Simulation summary

Calculations on Ba₃Sr₃Be₂O₈ [P6̄] with an optimally tuned hybrid (PBE-based) yield an optimally tuned α_SR of 24.5 % and a Wannier function spread (tuning orbital) of 1.68 Å².

Calculations on NdNiAl [P6̄2m] with r²SCAN yield an average energy of a set of vacancies of 1.18 eV.

With vdW-DF-cx, we obtain for ReTcTe₄ [P1̄] a net magnetic moment μ of 0.00 μB/atom.

Calculations on Mo2ReSi6 [I4/mmm] with r²SCAN yield a density of 7.62 g/cm³, a formation energy ΔE_cp relative to the most competing phases of 58 meV atom⁻¹, a cohesive energy per atom of 5.59 eV per atom and a N(E_F) of 0.25 per eV per atom.

With r²SCAN, we obtain for NaNi₂AlO₆ [C2/m] a calculated band gap E_g of 1.94 eV.

With r²SCAN, we obtain for Hf₃Sn₂C₂ [R3̄m] a bulk modulus of 140 GPa.

With r²SCAN+rVV10, we obtain for ordered In₀.₂₅Ga₀.₇₅Sb [Pmn2₁] a formation enthalpy of -0.19 eV per atom.

Calculations on a (1 0 1) slab of Y₂MgNSe₂F [P1̄] with r²SCAN yield a surface energy σ of 0.73 J/m^2.

With r²SCAN, we obtain for ThPo₂ [Pnma] a density of 9.15 g/cm³, a formation energy ΔE_cp relative to the most competing phases of -59 meV atom⁻¹ and a cohesive energy per atom of 4.52 eV per atom.

Calculations on MgZnBe2Te4 [I-4] with HSE06 yield a calculated lowest direct bandgap of 2.89 eV.

With r²SCAN, we obtain for KScZr2O2N2 [R-3m] a G of 98 GPa and a modulus of elasticity of 243 GPa.

Calculations on beta-NaFeO2-type magnesium silicon nitride with LDA yield a bulk modulus of 188 GPa. Experiment gives it a bulk modulus of 184 GPa (powder).

Calculations on Th₃Mg₄Sn₂As₈ [R3̄m] with r²SCAN+rVV10 yield a volume per atom of 24.3 Å3/atom.

Calculations on NaYBr₄ [P2/c] with HSE06 yield a calculated lowest direct bandgap of 5.18 eV.

With HSE06, we obtain for ordered BeTe₀.₅Se₀.₅ [I4̄2d] a calculated lowest direct bandgap of 2.95 eV.

Calculations on magnesium sulphide (MgS) [R3m] with HSE06+D3 yield a net magnetic moment μ of 0.00 μB/atom.

With r²SCAN, we obtain for MnAu₃Sn₄ [Cmce] a density of 10.37 g/cm³, a formation energy ΔE_cp relative to the most competing phases of 60 meV atom⁻¹, a cohesive energy per atom of 3.42 eV per atom and a N(E_F) of 0.37 per eV per atom.

With HSE06, we obtain for aluminum antimonate (AlSbO₄) [P4̄2₁m] a calculated lowest direct bandgap of 3.72 eV.

Calculations on a (1 1 1) slab of Pt₁₇Ge₉ [Cm] with r²SCAN (remark: perhaps lowered by a distortion) yield a surface energy σ of 1.22 J/m^2.

Calculations on ordered Ga₀.₅Al₀.₅P [Pna2₁] with r²SCAN yield a density of 3.22 g/cm³ and a cohesive energy per atom of 3.92 eV per atom.

With r²SCAN, we obtain for the (112) surface of MnGa14SnAs16 [I-42m] (remark: perhaps lowered by a distortion) a surface energy σ of 0.87 J/m^2.

With r²SCAN, we obtain for a (1 1 0) slab of Cd₃Sn [Pm3̄m] an E_vac − E_F of 4.06 eV.

Calculations on PbZnTeO₆ [P321] with r²SCAN yield a formation enthalpy of -1.20 eV per atom.

Calculations on a (011̄1) slab of Ba₁₃Au₁₄As₁₄ [P3̄] with r²SCAN yield a surface energy σ of 0.60 J/m^2.

Calculations on BaPbZr2O6 [R3] with r²SCAN yield a STH binding energy of 0.54 eV and a self-trapped hole (STH) level above E_v of 1.38 eV.

Calculations on the (100) surface of SrAg2O4 [P42/mmc] with r²SCAN yield a surface energy σ of 0.58 J/m^2.

Calculations on KBa7Cu4(AsO4)7(SO4) [Pm] with r²SCAN+U yield a bulk modulus of 54 GPa.

With PBEsol, we obtain for a (0 1 1) slab of CsRbPdGe₂ [P1̄] a surface energy σ of 0.25 J/m^2.

With PBEsol, we obtain for titanium (Ti) [P6/mmm] a density of 4.83 g/cm³, a formation energy ΔE_cp relative to the most competing phases of 0 meV atom⁻¹ and a N(E_F) of 0.91 per eV per atom. Measurements on Ti (phase not stated) find a density of 4510 kg/m³ (100 K).

Calculations on the (0001) surface of Sc2Fe3Al [P63/mmc] with r²SCAN yield a surface energy σ of 1.99 J/m^2.

Calculations on tenorite (copper(II) oxide) with r²SCAN+U+rVV10 yield a density of 6.46 g/cm³ and a formation energy ΔE_cp relative to the most competing phases of -154 meV atom⁻¹. Measurements on it find a density of 6.5 g/cm³ (tenorite).

Calculations on KPtVO₄ [C2/m] with r²SCAN+rVV10 yield a calculated lowest direct bandgap of 1.57 eV.